[rev-vdW-DF2] cubic MgLu3O (Pm-3m) (remark: without LO-TO splitting): top zone-centre optical mode = 372 cm-1
[LAK] CaAuAl6 (P4/mmm): ΔE_f = -0.27 eV per atom
[HSE06+D3] O1-nickel dioxide, +0.8% [1-100] uniaxial strain (remark: doubtful: two programs disagree under rVV10): unit-cell parameter c = 4.581 Å
[rVV10] monoclinic AgSe2O5 (C2/c): bulk elastic modulus = 26 GPa
[DFT (PBEsol)] tetragonal SrNi2As2 (I4/mmm), +1.5% (100) biaxial strain (remark: without LO-TO splitting): top zone-centre optical mode = 238 cm-1
[r2SCAN meta-GGA] tetragonal SrLa2InN (P4/mmm): lattice parameter a = 5.137 Å, unit-cell parameter c = 5.253 Å, calculated density = 5.920 g/cc, ⟨d_NN⟩ = 2.793 Å
[DFT (PBEsol)] tetragonal RbKZnO2 (I4mm): atomic volume = 21.4 A^3/atom
[MACE-MPA-0 (machine-learned potential)] cubic Sc6Ga2O (Fm-3m): ΔE_f = -1.00 eV per atom
[HSE06+D3] Ca2In2S5 (P-3m1), +1.6% biaxial strain in the (0001) plane: atomic volume = 25.7 A^3/atom
[r2SCAN meta-GGA] monoclinic MgPbSn2Te4 (P2/m), +4.5% (001) biaxial strain: lattice parameter a = 8.066 Å, unit cell dimension b = 4.681 Å, unit-cell parameter c = 7.507 Å, calculated density = 6.142 g/cc, ⟨d_NN⟩ = 3.163 Å, minimum first-shell distance around Pb = 3.232 Å
[r2SCAN meta-GGA] InAl3N2As2 (P3m1), -1% biaxial strain in the (11-20) plane: electronic density of states near the Fermi level (within about 0.2 eV) = 0.047 states/eV per atom, E(ε) − E(0) = 1.993 meV atom⁻¹, mean in-plane stress σ_∥ (positive = tensile) = -1.884 GPa
[PET-OMAD-S (machine-learned potential)] tetragonal MoRh6Al (P4/mmm): Hill shear modulus = 142.0 GPa, E_Hill = 358.7 GPa, elastic stiffness c11 = 466.6 GPa, elastic stiffness c12 = 102.5 GPa, elastic stiffness c13 = 185.0 GPa, elastic stiffness c33 = 392.0 GPa
[r2SCAN meta-GGA] orthorhombic perovskite barium titanate (remark: without LO-TO splitting): top zone-centre optical mode = 545 cm-1 [expt.: highest zone-centre phonon 532 cm⁻¹ (Raman scattering)]
[HSE06 hybrid DFT] cubic CaCd3 (Pm-3m): ΔE_f = -0.22 eV per atom [expt.: CaCd3 (phase not stated): formation enthalpy -126 kJ/mol]
[r2SCAN meta-GGA] tetragonal FeGa2Te4 (P-42m), -2.4% [001] uniaxial strain (remark: not the ground state): maximum site-projected spin moment = 3.399 μ_B
[GAM] CsO (Cmce), +2.25% uniaxial strain along [010], other dimensions held (remark: doubtful): static dielectric constant = 9.8
[SCAN+rVV10] cubic MgTiIrIn (F-43m): reciprocal of the direction-averaged inverse hole effective mass = 0.663 m0
[DFT (PBEsol)] tetragonal SnCd3Te4 (I-42m): reciprocal of the direction-averaged inverse hole effective mass = 0.584 m0
[r2SCAN+rVV10] Zr4Fe2Pt2Bi3Sb (C2): reciprocal of the direction-averaged inverse hole effective mass = 1.147 m0
[PET-OMat-S (machine-learned potential)] monoclinic AgPt5 (C2/m): lowest zone-centre optic mode frequency (negative when imaginary) = 70.87 cm-1
[HSE06 hybrid DFT] tetragonal NdTeSe2O (P4/nmm): computed bandgap energy = 0.00 eV
[r2SCAN meta-GGA] trigonal Mg3ZnSn2O8 (P-3m1): calculated density = 4.977 g/cc, ⟨d_NN⟩ = 1.976 Å, lattice parameter a = 6.072 Å, unit-cell parameter c = 5.264 Å, avg. NN distance at the Sn site (4 neighbors) = 1.959 Å
[PET-OMAD-S (machine-learned potential)] orthorhombic SrSn3Te3Se (Amm2) (remark: without LO-TO splitting): top zone-centre optical mode = 140 cm-1
[PET-OMAD-S (machine-learned potential)] tetragonal HfIrCu2 (P4/mmm) (remark: without LO-TO splitting): top zone-centre optical mode = 216 cm-1
[r2SCAN meta-GGA] tetragonal KNa2AsS4 (I-42m): reciprocal of the direction-averaged inverse hole effective mass = 1.705 m0
[DFT (PBEsol)] KGe2H3O5 (P1): Debye characteristic temperature from elastic data = 298.3 K
[HISS] tetragonal Ca4Zr3O10 (I4/mmm): computed minimum direct band gap = 6.086 eV, reciprocal of the direction-averaged inverse hole effective mass = 1.307 m0
[DFT (PBEsol)] KNa2ZnH5 (Immm), -1.5% biaxial strain in the (001) plane, other dimensions held: lowest zone-centre optic mode frequency (negative when imaginary) = 89.25 cm-1, mean high-frequency relative permittivity = 4.504, mean long-wavelength refractive index = 2.122
[r2SCAN meta-GGA] TaTi3Si4 (Pm): electrical resistivity at 300 K = 31.0 uOhm cm
[DFT (PBEsol)] monoclinic VW2 (C2/m): bulk elastic modulus = 282 GPa
[MACE-MPA-0 (machine-learned potential)] triclinic MgZn4Te3Se2 (P1): ΔE_f = -0.65 eV per atom
[PET-OMAD-S (machine-learned potential)] orthorhombic RhPt (Pmmn): ΔE_f = -0.03 eV per atom